{"compound": "Y₂Ni₃RhB₄C₂", "space_group": "C222", "method": "MACE-MPA-0 (machine-learned potential)", "incompressibility [GPa]": 172}
{"compound": "Ti₂CoNi₂Si₄", "space_group": "P-3m1", "method": "MACE-MPA-0 (machine-learned potential)", "incompressibility [GPa]": 152}
{"compound": "Na₂YLaO₄", "space_group": "P2/m", "method": "PBEsol", "incompressibility [GPa]": 78}
{"compound": "Pd8Mn", "space_group": "I4/mmm", "method": "r²SCAN", "incompressibility [GPa]": 174}
{"compound": "Mo₃Ir₂NiSi₃", "space_group": "P3m1", "system": "lattice fixed to that of Mo₃Co₂NiSi₃", "method": "r²SCAN", "incompressibility [GPa]": 333}
{"compound": "MnCo₂Si", "space_group": "Fm-3m", "system": "lattice fixed to that of MnRh₂Si", "method": "SevenNet-0 (machine-learned potential)", "incompressibility [GPa]": 114}
{"compound": "LaAu₄Sn", "space_group": "F-43m", "method": "PET-OMat-S (machine-learned potential)", "incompressibility [GPa]": 94}
{"compound": "Ba₂ZrSnO₆", "space_group": "P4/mmm", "method": "SevenNet-l3i5 (machine-learned potential)", "incompressibility [GPa]": 147}
{"compound": "La₄CuAg₂In", "space_group": "R-3m", "method": "PET-MAD-S 1.6 (machine-learned potential)", "incompressibility [GPa]": 53}
{"compound": "SrCl2", "space_group": "R-3m", "method": "HSE06+D3", "incompressibility [GPa]": 16, "expt.": "SrCl2 (Fm-3m): bulk modulus 34.3 GPa (195 K, from ultrasonic pulse-echo elastic constants)"}
{"compound": "Cu₃P₂O₈", "space_group": "P-1", "method": "r²SCAN", "remark": "not the ground state", "incompressibility [GPa]": 79}
{"compound": "HfNbGaC", "space_group": "P-6m2", "method": "PBEsol", "incompressibility [GPa]": 174}
{"compound": "AgBi2", "space_group": "P-3m1", "method": "PBEsol", "incompressibility [GPa]": 62}
{"compound": "ZrPtSi", "space_group": "P-62m", "method": "PBEsol", "incompressibility [GPa]": 197}
{"compound": "MnFeAu₄Pd₃", "space_group": "P-1", "system": "P-1-type order, 100% pairs of dissimilar atoms", "method": "PET-OMat-S (machine-learned potential)", "incompressibility [GPa]": 137}
{"compound": "VNi₆Si", "space_group": "P4/mmm", "method": "PBEsol", "incompressibility [GPa]": 239}
{"compound": "MnMoS₄Cl", "space_group": "P4/nmm", "method": "r2SCAN+rVV10", "incompressibility [GPa]": 29}
{"compound": "Ga₄SbAs₃", "space_group": "P6₃mc", "method": "r²SCAN", "incompressibility [GPa]": 67}
{"compound": "Mg₃ZnSe₂Te₂", "space_group": "R3m", "method": "PET-OMat-S (machine-learned potential)", "incompressibility [GPa]": 40}
{"compound": "Pb₂AuO₂I", "space_group": "R-3m", "method": "r²SCAN", "incompressibility [GPa]": 54}
{"compound": "Ca₃SiN₃", "space_group": "R-3", "method": "MACE-MPA-0+D3(BJ) (machine-learned potential)", "incompressibility [GPa]": 94}
{"compound": "CoPO", "space_group": "P2₁3", "method": "r²SCAN", "incompressibility [GPa]": 182}
{"compound": "CuScTe₂", "space_group": "I-42d", "method": "SevenNet-0 (machine-learned potential)", "incompressibility [GPa]": 47}
{"compound": "Sc₄Ag₂CuAl", "space_group": "R-3m", "method": "SevenNet-0 (machine-learned potential)", "incompressibility [GPa]": 78}
{"compound": "FrKNaSb", "space_group": "P-3m1", "method": "HSE06", "incompressibility [GPa]": 8}
{"compound": "Nb5Se4", "space_group": "I4/m", "system": "on the lattice of Hf5Se4", "method": "r²SCAN", "incompressibility [GPa]": 47}
{"compound": "Ga2TaPO8", "space_group": "Cmmm", "system": "at 6 GPa", "method": "r²SCAN", "incompressibility [GPa]": 267}
{"compound": "Fe₃CoPtNi₇", "space_group": "Pmm2", "method": "PET-OMat-S (machine-learned potential)", "incompressibility [GPa]": 121}
{"compound": "Ga₂Al₂NSb₃", "space_group": "C2", "method": "PBEsol", "incompressibility [GPa]": 70}
{"compound": "Mg₂CoAs₂O₈", "space_group": "P-1", "method": "PET-OMat-S (machine-learned potential)", "incompressibility [GPa]": 69}
{"compound": "La₂Cu₂AlInGa₄", "space_group": "Pmm2", "system": "lattice fixed to that of La₂Au₂AlInGa₄", "method": "r²SCAN", "incompressibility [GPa]": 59}
{"compound": "MnIn", "space_group": "P4/mmm", "method": "PBEsol", "incompressibility [GPa]": 97}